DFT results

Crystal  Space group  Method  Result  measured
RbAg3Cl4  Pm-3m  PET-OMAD-S (machine-learned potential)  elastic-constant Debye temperature T_D 169.0 K  -
Ga4P3N  P-43m  DFT (PBEsol)  density of electronic states g(E) within roughly 0.4 eV on either side of the Fermi level 0.043 states/eV per atom; shear modulus (VRH average) 57.86 GPa; E_Hill 145.4 GPa; highest zone-center phonon frequency of the computed cell 465.1 cm⁻¹; mixing enthalpy with respect to F-43m GaP and F-43m GaN 153.5 meV per atom; Poisson's ratio from the Hill-averaged bulk and shear moduli 0.256  -
Ti3InN4  Pm-3m, #221  GFN1-xTB (tight binding)  elastic-constant Debye temperature T_D 683.4 K  -
zinc-blende cadmium selenide  -  MS2  mean atomic volume 28 Å^3/atom  CdSe (P63mc): volume = 28.05 Å³/atom (diffraction)